We ran r2SCANh on γ-tritin tetranitride and found that its B$_0$ is 198 GPa. Experimentally, it has a bulk modulus of 149 GPa (γ, spinel, equation of state). When andradite (Ca$_3$Fe$_2$Si$_3$O$_{12}$) is calculated with rev-vdW-DF2, the B$_0$ is 144 GPa. When it is measured, the bulk modulus is 157 GPa (andradite, garnet, single crystal, 298 K, adiabatic, 96 mol% andradite). We ran AM05 on zincblende carborundum and found that its B$_0$ is 221 GPa. In the lab, it shows a bulk modulus of 210 GPa (cubic, 293 K, polycrystal average from single-crystal data). We ran PBE+D3 on antifluorite dimagnesium plumbide and found that its B$_0$ is 40 GPa. When Mg2Pb (Fm-3m) is measured, the bulk modulus is 38.6 GPa. When rocksalt europium monotelluride is calculated with PET-OMat, Reuss's bound at 300 K, on a structure that the potential relaxed and DFT didn't, the B$_0$ is 32 GPa. In experiments on it, the bulk modulus is 40 GPa (298 K). When Mo2N (I41/amd) is calculated with r2SCAN+D3, the B$_0$ is 328 GPa. In experiments on Mo2N (phase not stated), the bulk modulus is 301 GPa. When hcp Ru (P63/mmc) is calculated with HSEsol, the B$_0$ is 391 GPa. Experimentally, it has a bulk modulus of 321 GPa (hexagonal). When antifluorite diberyllium boride (Fm$\bar{3}$m) is calculated with r2SCANh, the B$_0$ is 150 GPa. In the lab, Be2B (Fm-3m) shows a bulk modulus of 126 GPa (ceramic, ultrasonic velocity). We ran r2SCAN+D3 on NaCl-type ytterbium(II) selenide and found that its B$_0$ is 59 GPa. Experimentally, it has a bulk modulus of 61 GPa (powder, high-pressure X-ray diffraction). When 3C-gallium monophosphide is calculated with LAK, the B$_0$ is 85 GPa. Measurements on it find a bulk modulus of 88.7 GPa. When indium monoantimonide-I is calculated with HSE06, the B$_0$ is 44 GPa. Experiment gives it a bulk modulus of 47 GPa (zincblende). We ran revPBE on ceria (ceric oxide) (Fm$\bar{3}$m) and found that its B$_0$ is 164 GPa. Measurements on CeO2 (Fm-3m) find a bulk modulus of 230 GPa (fluorite).